When orthorhombic AgCNS is calculated with r2SCAN, the hole mass (harmonic mean over directions) is 0.905 m_e. When tetragonal CsCd4Bi3 [P4/mmm, tetragonal] is calculated with PBEsol (remark: doubtful), the density of states within about 0.2 eV of the Fermi level is 0.202 states/eV per atom. We ran PBEsol on cubic KNbO3 [Pm-3m, cubic] (+3% uniaxial strain along [001]) and found that its median energy of the optical transitions is 4.892 eV, its energy relative to the unstrained cell is 12.27 meV/atom and its uniaxial stress, positive in tension is 10.15 GPa. We ran PBEsol on rhombohedral W2GaC [R-3m, rhombohedral] and found that its density of states within about 0.2 eV of the Fermi level is 0.863 states/eV per atom and its mean Fermi velocity is 3.898 10⁵ m/s. We ran HSE06 on orthorhombic Mo3B4 [Immm, orthorhombic] and found that its density of states within about 0.2 eV of the Fermi level is 0.352 states/eV per atom, its shear modulus (Hill average) is 204.4 GPa, its Young's modulus (Hill average) is 509.9 GPa, its Poisson's ratio (Hill average) is 0.247, its longitudinal speed of sound in a polycrystal is 8.567 km/s and its transverse speed of sound in a polycrystal is 4.963 km/s. When Sr2FeNbO6 (Fm-3m) is measured, the band gap is 2.06 eV (cubic double perovskite). We ran WC on cubic Sr2FeNbO6 [Fm-3m, cubic] and found that its computed band gap is 0.00 eV. We ran optB88-vdW on LaCuAl [P-6m2] (on the lattice of LaPdAl) and found that its computed band gap is 0.00 eV. We ran r2SCAN on tetragonal SrAg2S2 [I4/mmm, tetragonal] and found that its volume is 21.5 Å³/atom. When tetragonal Mg3Lu4Ga [P4/mmm, tetragonal] is calculated with PET-OMAD-S (machine-learned potential), the lowest optical phonon at the zone centre (negative if imaginary) is 48.67 cm⁻¹. When Ti2AlC MAX phase (-1% uniaxial strain along [0001]) is calculated with r2SCAN, the volume is 13.8 Å³/atom. When cubic Ti [Pm-3n, cubic] is calculated with AM05, the magnetic moment is 0.53 μB/atom. When rhombohedral AgLuTe2 [R-3m, rhombohedral] is calculated with PBEsol, the electron effective mass is 0.24 m_e. When RhSn2 [I4/mcm] (-1% biaxial strain in the (110) plane) is calculated with r2SCAN, the density of states within about 0.2 eV of the Fermi level is 0.368 states/eV per atom, the energy relative to the unstrained cell is 2.907 meV/atom and the mean in-plane stress, positive in tension is -2.280 GPa. We ran r2SCAN on orthorhombic KTl3I4 [Cmmm, orthorhombic] (remark: doubtful) and found that its electron effective mass is 0.33 m_e. We ran HSE03+SOC on triclinic C4H5N3S [P-1, triclinic] and found that its computed smallest direct gap is 4.705 eV. When rhombohedral Ir3Co4 [R3m, rhombohedral] (-2% uniaxial strain along [1-100]) is calculated with PBEsol, the mean transverse strain is 0.511 %. We ran PBEsol on orthorhombic Mg3P2O8 [Cmce, orthorhombic] (+2% biaxial strain in the (001) plane, other dimensions held) and found that its electron effective mass is 0.42 m_e. When monoclinic Lu6Se5 [C2/m, monoclinic] (+0.8% biaxial strain in the (001) plane) is calculated with HSE06, the computed band gap is 0.00 eV. We ran HSE06+D3 on rhombohedral F [R-3m, rhombohedral] (remark: doubtful: two programs disagree under rVV10) and found that its computed smallest direct gap is 6.112 eV and its hole mass (harmonic mean over directions) is 5.402 m_e. We ran PET-MAD-S 1.6 (machine-learned potential) on monoclinic BaSBr [C2/m, monoclinic] (remark: without LO-TO splitting) and found that its highest zone-center phonon is 457 cm-1. When tetragonal Mg2Pt2ZnIn [P-4m2, tetragonal] is calculated with WC (remark: doubtful: it includes the strain energy of another functional's geometry), the formation energy is -0.45 eV/atom. When orthorhombic Mo2Ni3Au3 [Pmmn, orthorhombic] is calculated with MACE-MPA-0 (machine-learned potential), the formation energy is 0.19 eV/atom. Experimentally, WSSe (P3m1) has an optical gap of 1.9 eV (film, 1 layer, 0 K, photoluminescence). We ran r²SCAN+D3(BJ) on hexagonal WSSe [P-6m2, hexagonal] (-1% biaxial strain in the (0001) plane) and found that its computed band gap is 1.08 eV. We ran MACE-MPA-0 (machine-learned potential) on orthorhombic Ru2PtMn [Pmmm, orthorhombic] and found that its elastic Debye temperature is 421.0 K.